{"formula": "Bi2WO6", "sg": "Aea2", "case": "-1.6% uniaxial strain along [001]", "xc": "SevenNet-0 (machine-learned potential)", "strain energy [meV atom⁻¹]": 1.489, "applied uniaxial stress (σ > 0 for tension) [GPa]": -2.106}
{"formula": "NiPtCuAl", "sg": "F-43m", "xc": "r2SCAN meta-GGA", "remark": "doubtful: it includes the strain energy of another functional's geometry", "E_f [eV atom⁻¹]": -0.5}
{"formula": "Mn3Pr2C6", "sg": "Cmmm, No. 65", "xc": "DFT (PBE)", "E_f [eV atom⁻¹]": 0.2}
{"formula": "Al6N5Sb", "sg": "Cm", "xc": "DFT (PBE)", "mean density of states in a window of roughly ±0.4 eV centred on E_F [states/eV per atom]": 0.106}
{"formula": "ordered Sn0.5Ge0.5O", "sg": "P4mm, No. 99", "xc": "rev-vdW-DF2", "E_f [eV atom⁻¹]": -1.3}
{"formula": "ZnSrF4", "sg": "P4/mmm, No. 123", "xc": "PW91", "atomic volume [Å³/atom]": 14, "measured": "ZnSrF4 (I41/a): volume = 14.42 Å³/atom (diffraction)"}
{"formula": "Zr2TiKO6", "sg": "Amm2, No. 38", "xc": "DFT (PBEsol)", "atomic volume [Å³/atom]": 14}
{"formula": "Bi2Cd2O7", "sg": "Fd-3m, No. 227", "xc": "DFT (PBEsol)", "atomic volume [Å³/atom]": 14}
{"formula": "ordered Nb0.25Ta0.75Si", "sg": "Pmmm, No. 47", "xc": "DFT (PBEsol)", "mean density of states in a window of roughly ±0.2 eV centred on E_F [states/eV per atom]": 0.410}
{"formula": "Li2PNO2", "sg": "Cmc21, No. 36", "case": "(010) biaxial strain, ε_∥ = +3%, ε_⊥ = 0", "xc": "DFT (PBEsol)", "calculated lowest direct band-gap energy E_dir [eV]": 5.350}
{"formula": "Zr2S2SeTe", "sg": "P3m1, No. 156", "xc": "PBE+D3(BJ)", "ρ [g/cc]": 5.118, "mean nearest-neighbour distance [Å]": 2.631, "unit cell dimension a [Å]": 3.722, "c lattice constant [Å]": 12.26, "mean distance between the zirconium site and the 6 closest atoms [Å]": 2.676}
{"formula": "TiMoN2", "sg": "P63/mmc", "case": "-1% biaxial strain in the (0001) plane", "xc": "DFT-LDA", "mean density of states in a window of roughly ±0.2 eV centred on E_F [states/eV per atom]": 0.360, "strain energy [meV atom⁻¹]": 4.545, "mean in-plane stress σ_∥ (positive = tensile) [GPa]": -7.791}
{"formula": "Ge3Si11", "sg": "Imm2", "case": "-1.5% uniaxial strain along [100]", "xc": "r2SCAN meta-GGA", "hole eff. mass (directional harmonic avg.) [m0]": 0.199, "strain energy [meV atom⁻¹]": 2.546, "applied uniaxial stress (σ > 0 for tension) [GPa]": -2.627}
{"formula": "FeRuZr3", "sg": "P63/m, No. 176", "xc": "DFT (PBE)", "maximum spin magnetic moment on a single atom [μB]": 0.000}
{"formula": "B20 MnSi", "xc": "DFT (PBEsol)", "unit cell dimension a [Å]": 4.471, "ρ [g/cc]": 6.171, "mean nearest-neighbour distance [Å]": 2.259, "min. Si–1NN distance [Å]": 2.259, "longest Si bond length in the first coordination shell [Å]": 2.763, "measured": "a = 4.557 Å (cubic), density = 5.9 g/cm³ (288 K)"}
{"formula": "AlInCu2O4", "sg": "P-3m1, No. 164", "case": "lattice fixed to that of Cu2GaAlO4", "xc": "GW (G0W0@PBE)", "calculated lowest direct band-gap energy E_dir [eV]": 2.753}